r²SCAN predicts that the (1 0 0) surface of MnFe2Pt (space group I4/mmm, tetragonal) (d_slab = 5.4 Å) (remark: not the ground state) has a density of states within about 0.2 eV of the Fermi level of 0.806 states/eV per atom, a spin polarisation near the Fermi level of -55.60 % and a largest spin moment on one atom of 4.091 μB.
sX-LDA predicts that a neutral vacant Se site (VSe) (site 1 of 3) in In4Se3S (space group Pm, monoclinic) (supercell size: 32 atoms) has a calculated widest gap near the Fermi level of 0.956 eV and a calculated gap between filled and empty levels of 0.956 eV.
AM05 predicts that MgLaAu4Zn2 (space group R-3m, rhombohedral) has a density of states within about 0.4 eV of the Fermi level of 0.421 states/eV per atom.
r²SCAN gives Cr on the W site (CrW) in WPd3Cu2 (space group P4/mmm, tetragonal) (1/4 substitution) a lattice constant a of 2.775 Å, a lattice constant c of 10.73 Å, a mean distance from the doped site to its 12 nearest neighbours of 2.738 Å and a change in volume per atom of -0.471 %.
r²SCAN predicts that a neutral Rb vacancy in Rb2HfClBr5 (space group I4mm) (36-atom cell) (remark: doubtful: the cell's symmetry or starting geometry may have kept it from a lower structure) has a mean outward shift of the defect site's first shell of neighbours of 0.065 Å and a largest shift of a host atom of 0.169 Å.
HSE gives Ba2Sr6Au (space group Fm-3m, cubic) (remark: doubtful: it includes the strain energy of another functional's geometry) an energy of formation of -0.18 eV per atom.
r²SCAN predicts that YSc3Pt4Ag4 (space group Cm, monoclinic) has a mean distance from Y to its 11 nearest neighbours of 3.017 Å and a mean distance from Sc to its 11 nearest neighbours of 2.984 Å.
BEEF-vdW predicts that the neutral Cd self-interstitial (Cd_i) in Cd4ZnS4Te (space group Imm2, orthorhombic) (supercell size: 30 atoms) has a calculated gap between filled and empty levels of 0.000 eV.
r²SCAN+D3(BJ)-ATM gives the (1 0 0) surface of ScSeS (space group P21, monoclinic) (d_slab = 7.4 Å) (remark: doubtful: the cells may differ in a second way, such as a distortion that only some of them made, so their differences needn't come from the stated change) an ionization potential of 5.12 eV.
HSE gives a slab cut parallel to the (110) plane of PdAu8 (film thickness ~12 Å, {100}-oriented with respect to the parent cubic axes, Pt in place of the outermost Au) a work function of 5.86 eV.
GGA-PBEsol predicts that W2MoVO8 (space group Cmm2, orthorhombic) has a volume of 10.6 Å³ per atom.
SevenNet-l3i5 (machine-learned potential) predicts that Sr2CdAs2 (space group Cmc21, orthorhombic) has a volume of 29.6 Å³ per atom. When Sr2CdAs2 (Cmc21) is measured, the volume is 28.52 Å³/atom (150 K, diffraction).
r²SCAN predicts that W on the Mg site (WMg) in bridgmanite (magnesium metasilicate) (1/8 substitution) has a net spin moment of the cell of 2 μB.
HSE gives Ge substituting for O (site 2 of 2) in Cu4O3 (space group I41/amd) (8.33% Ge) a density of states within about 0.4 eV of the Fermi level of 0.002 states/eV per atom, a net spin moment of the cell of 6 μB and a largest spin moment on one atom of 0.727 μB.
r²SCAN+SOC gives the (010) surface of Rh2O3 (space group Pbcn) (10.3 Å film) a work function of 5.53 eV.
r²SCAN+rVV10 predicts that a neutral vacant Pt site (VPt) (site 5 of 5) in MoCoPt14 (space group P4/mmm, tetragonal) (32-atom supercell, referenced to the pure elements) (remark: doubtful: it includes the strain energy of another functional's geometry) has a defect formation energy of 1.51 eV.
mBEEF gives a slab cut parallel to the (010) plane of CaZrO3 (calcium zirconium oxide) (film thickness ~10 Å, plane indexed on the ordered lattice, Mg replacing the outermost Ca atoms) an ionization potential of 5.54 eV.
r²SCAN+SOC predicts that a neutral Nb vacancy (site 2 of 6) in Nb14WRh (space group Cmmm) (32-atom cell) has a density of states within about 0.4 eV of the Fermi level of 1.027 states/eV per atom.
r²SCAN+rVV10 predicts that Cd2Zn4S3Se3 (space group Cm, monoclinic) (remark: doubtful: it includes the strain energy of another functional's geometry) has an energy of formation of -0.84 eV per atom.
GGA-PBEsol predicts that BaNi2Sn2O7 (space group I4/mmm, tetragonal) (remark: not the ground state) has a calculated gap between filled and empty levels of 0.000 eV.
DFT-LDA gives Ag2Al2SSe3 (space group C2, monoclinic) a volume of 22.4 Å³ per atom.
GGA-PBEsol gives the (10-10) surface of Mn5Rh (space group P-62m, hexagonal) (d_slab = 3.8 Å) (remark: doubtful: the cells may differ in a second way, such as a distortion that only some of them made, so their differences needn't come from the stated change) a distance between the film's outermost nuclei of 3.027 Å.
HSE gives Ir3Co (space group Imm2, orthorhombic) a calculated band gap of 0.00 eV.
EAM (force field) predicts that Pt10NiPd (space group Cm, monoclinic) (remark: doubtful: the reference from which the result counts may be unsound) has an energy of mixing from Pt5Ni and Pt5Pd in the Amm2 structure of -21.58 meV/atom.
r²SCAN predicts that the (1 0 0) surface of MgRh2Zn2 (space group P4/mbm, tetragonal) (d_slab = 6.9 Å) has a mean distance to the nearest neighbour of 2.535 Å, a distance between the film's outermost nuclei of 5.805 Å and a shortest distance between two atoms of 2.493 Å.
DFT-LDA predicts that the (1 0 0) surface of Y8Ag2Ga (space group C2/m, monoclinic) (d_slab = 8.4 Å) (remark: doubtful: it includes the strain energy of another functional's geometry) has a surface energy of 1.40 J/m².
DFT-LDA gives the (1 1 0) surface of Ni3ZnAl2 (space group P4/mmm, tetragonal) (d_slab = 8.1 Å) a calculated band gap of 0.00 eV.
r²SCAN predicts that C on the N site (CN) (next to 3 Hf and 3 Nb) in Hf2NbCr2N5 (space group R3m, rhombohedral) (1/20 substitution) has a density of states within about 0.4 eV of the Fermi level of 0.285 states/eV per atom, a spin polarisation near the Fermi level of 14.98 %, a net spin moment of the cell of 21.29 μB and a largest spin moment on one atom of 2.594 μB.
HSE predicts that LaBi3 (space group I4/mmm, tetragonal) has a calculated band gap of 0.00 eV.
MACE-MPA-0 (machine-learned potential) predicts that neutral C on the Zn site (CZn) in Mn3ZnC2 (space group P63/mmc, hexagonal) (48-atom supercell, referenced to the pure elements) has a defect formation energy of 2.82 eV.
r²SCAN gives a neutral vacant Cu site (VCu) in Co2NiCuAl4 (space group Amm2, orthorhombic) (supercell size: 32 atoms) a mean outward shift of the defect site's first shell of neighbours of -0.035 Å and a largest shift of a host atom of 0.122 Å.
HISS+SOC predicts that the (10-10) surface of Ba3Se2Po (space group P-3m1, trigonal) (d_slab = 4.1 Å) has a calculated smallest direct gap of 1.941 eV.